Simulation summary

| Compound | Space group | Case | Functional | Result | measured |
|---|---|---|---|---|---|
| InFe3C | Pm-3m, cubic | aluminum-for-indium substitution (AlIn), 12.5% Al | DFT-PBEsol | a-axis length 3.801 Å; average bond length at the dopant site (12 nearest neighbors) 2.629 Å; change in average atomic volume -1.003 % | - |
| InPS4 | C2, monoclinic | arsenic-for-sulfur substitution (AsS) (site 1 of 2), under +0.75% of biaxial strain in the (100) plane, 25% As | DFT-PBEsol | a-axis length 8.033 Å; b 9.036 Å; unit-cell edge length c 5.612 Å; mean dopant–nearest-neighbour distance 2.309 Å; change in average atomic volume -0.690 % | - |
| SO6I2 | C2/c, monoclinic | - | PBE+D3(BJ) | a-axis length 15.29 Å; b 4.711 Å; unit-cell edge length c 9.909 Å; density ρ 4.275 g/cm3; mean NN distance 1.716 Å; β (conventional cell) 123.7 ° | - |
| Ag3Cd3Sn2 | Pmm2 | Ga substituting for Sn (12-fold site), 12.5% Ga | DFT-PBEsol | a-axis length 4.687 Å; b 6.013 Å; unit-cell edge length c 5.751 Å; average bond length at the dopant site (12 nearest neighbors) 3.003 Å; change in average atomic volume -1.948 % | - |
| ordered MgS0.25Se0.75 | R3m, rhombohedral | chlorine-for-selenium substitution (ClSe) (site 1 of 3), 1 in 12 | DFT (LDA) | a-axis length 4.108 Å; unit-cell edge length c 40.31 Å; average bond length at the dopant site (4 nearest neighbors) 2.612 Å; change in average atomic volume 0.178 % | - |
| TaCr2 | Fd-3m | - | DFT-PBE | a-axis length 6.929 Å | a = 6.961 Å (C15 Cu2Mg type, low-temperature phase) |
| ordered Hf1.5Zr0.5NbN3 | P3m1, trigonal | - | DFT-PBE | a-axis length 3.191 Å; unit-cell edge length c 15.58 Å | - |
| VTiSi2 | Pmmm, orthorhombic | tungsten-for-vanadium substitution (W_V), 25% W | DFT-r2SCAN | a-axis length 3.430 Å; b 3.751 Å; unit-cell edge length c 4.288 Å; average bond length at the dopant site (12 nearest neighbors) 2.738 Å; change in average atomic volume 1.684 % | - |
| ZrO2 | P42/nmc | Ta substituting for Zr, 1 in 8 | DFT-r2SCAN | a-axis length 3.602 Å; unit-cell edge length c 5.197 Å; average bond length at the dopant site (4 nearest neighbors) 2.003 Å; change in average atomic volume -0.588 % | - |
| defect chalcopyrite Ga2HgS4 | I-4, tetragonal | indium-for-mercury substitution (InHg), 1 in 5 | DFT-r2SCAN | a-axis length 5.655 Å; unit-cell edge length c 10.16 Å; average bond length at the dopant site (4 nearest neighbors) 2.557 Å; change in average atomic volume 1.493 % | - |
| Si5CGe4 | R3m, rhombohedral | vanadium-for-silicon substitution (site 2 of 5), 1 in 15 | DFT-PBEsol | a-axis length 3.740 Å; unit-cell edge length c 47.10 Å; average bond length at the dopant site (4 nearest neighbors) 2.390 Å; change in average atomic volume 0.190 % | - |
| CoSBr | Pmmn | - | rVV10 | a-axis length 3.439 Å; b 4.464 Å; unit-cell edge length c 7.825 Å; density ρ 4.725 g/cm3; mean NN distance 2.319 Å; mean layer spacing 7.825 Å | - |
| anatase HfO2 | I41/amd | - | DFT-PBEsol | a-axis length 3.973 Å; unit-cell edge length c 10.46 Å; density ρ 8.467 g/cm3; mean NN distance 2.048 Å; avg. distance from Hf to its 6 NNs 2.071 Å | HfO2 (tetragonal, P42/nmc): density 10.01 g/cm³ (theoretical density) |
| fcc Co | - | - | DFT-PBE | a-axis length 3.520 Å; density ρ 8.973 g/cm3; mean NN distance 2.489 Å; minimum interatomic distance 2.489 Å | a = 3.544 Å (αCo (fcc)), density 8.7 g/cm³ (β, fcc (A1), 291 K) |
| ZnMg2O3 | P-3m1, trigonal | - | DFT-r2SCAN | a-axis length 2.991 Å; unit-cell edge length c 14.61 Å | - |
| FeMnCl4 | C2/m, monoclinic | - | rVV10 | a-axis length 11.74 Å; b 3.618 Å; unit-cell edge length c 6.337 Å; density ρ 3.165 g/cm3; mean NN distance 2.508 Å; β (conventional cell) 100.2 ° | - |
| SnC3O8 | C2, monoclinic | boron-for-carbon substitution (BC) (site 2 of 2), 1 in 6 | DFT-PBEsol | a-axis length 5.943 Å; b 5.963 Å; unit-cell edge length c 6.498 Å; average bond length at the dopant site (4 nearest neighbors) 1.470 Å; change in average atomic volume 1.700 % | - |
| ordered NaTa0.5Nb0.5O3 | Fm-3m, cubic | - | DFT-PBE | a-axis length 7.954 Å; density ρ 5.488 g/cm3; mean NN distance 2.152 Å; avg. distance from Na to its 12 NNs 2.812 Å | - |
| orthorhombic PdGe | - | - | DFT-PBEsol | a-axis length 5.764 Å; b 3.529 Å; unit-cell edge length c 6.221 Å; density ρ 9.398 g/cm3; mean NN distance 2.487 Å; minimum interatomic distance 2.487 Å | a = 5.8, b = 3.5 Å (powder, X-ray diffraction, on the paper's own axes) |
| TaVN2 | P-6m2 | - | DFT-PBEsol | a-axis length 2.837 Å; unit-cell edge length c 5.490 Å; density ρ 11.28 g/cm3; mean NN distance 2.112 Å; minimum interatomic distance 2.086 Å | - |
| bcc Cr | - | iron on a lattice site (FeCr), 1 in 32 | DFT-PBE | a-axis length 2.845 Å; average bond length at the dopant site (8 nearest neighbors) 2.477 Å | - |
| ZnPbS2 | R-3m, rhombohedral | bismuth-for-lead substitution (BiPb), under -4.5% of biaxial strain in the (0001) plane (on the ordered crystal's own axes), 1 in 8 | rev-vdW-DF2 | a-axis length 3.749 Å; unit-cell edge length c 47.59 Å; average bond length at the dopant site (3 nearest neighbors) 2.594 Å; change in average atomic volume -0.746 % | - |
| MoW2NbSe8 | Pmm2, orthorhombic | antimony-for-tungsten substitution (SbW) (site 2 of 2), 1 in 4 | PBE+D3(BJ) | a-axis length 3.399 Å; b 12.66 Å; unit-cell edge length c 5.851 Å; average bond length at the dopant site (6 nearest neighbors) 2.716 Å; change in average atomic volume 4.488 % | - |
| HfSe2 | P-3m1, trigonal | under -3% of biaxial strain in the (0001) plane | PBE+D3(BJ) | a-axis length 3.604 Å; unit-cell edge length c 6.135 Å | unstrained HfSe2 (C6, P-3m1): a = 3.733, c = 6.146 Å |
| CuPt-ordered Ga0.5Al0.5As | - | phosphorus-for-arsenic substitution (PAs) (next to 3 Al and 1 Ga), 1 in 14 | DFT (LDA) | a-axis length 3.970 Å; unit-cell edge length c 19.45 Å; average bond length at the dopant site (4 nearest neighbors) 2.366 Å; change in average atomic volume -0.809 % | - |
| ordered Sn0.5Ge0.5S2 | P-3m1, trigonal | phosphorus-for-sulfur substitution (PS) (next to 3 Ge), 1 in 16 | rev-vdW-DF2 | a-axis length 3.595 Å; unit-cell edge length c 11.31 Å; average bond length at the dopant site (3 nearest neighbors) 2.441 Å; change in average atomic volume -1.150 % | - |
| 6H-ZnS | - | - | DFT-PBE | a-axis length 3.848 Å; unit-cell edge length c 18.88 Å; density ρ 4.011 g/cm3; mean NN distance 2.357 Å; minimum interatomic distance 2.356 Å | a = 3.82, c = 18.72 Å (6H), density 4.099 g/cm³ (6H) |
| TiMoS2Te2 | P3m1 | In substituting for Ti, 1 in 4 | rev-vdW-DF2 | a-axis length 3.440 Å; unit-cell edge length c 13.23 Å; average bond length at the dopant site (3 nearest neighbors) 2.531 Å; change in average atomic volume 2.015 % | - |
| LiInO2 | I41/amd | under +1.2% of biaxial strain in the (001) plane | DFT-PBEsol | a-axis length 4.391 Å; unit-cell edge length c 9.106 Å | unstrained LiInO2 (I41/amd): a = 4.312, c = 9.342 Å (single crystal, diffraction) |
| MgGaInO4 | R3m, rhombohedral | lithium-for-magnesium substitution (LiMg), 1 in 4 | DFT-PBE | a-axis length 3.387 Å; unit-cell edge length c 25.53 Å; average bond length at the dopant site (4 nearest neighbors) 2.039 Å; change in average atomic volume -0.016 % | - |
| Co2NiS4 | I41/amd, tetragonal | - | DFT-PBEsol | a-axis length 6.506 Å; unit-cell edge length c 9.188 Å | - |
| MoSi2C3 | P3m1, trigonal | - | DFT-PBE | a-axis length 3.106 Å; unit-cell edge length c 16.23 Å | - |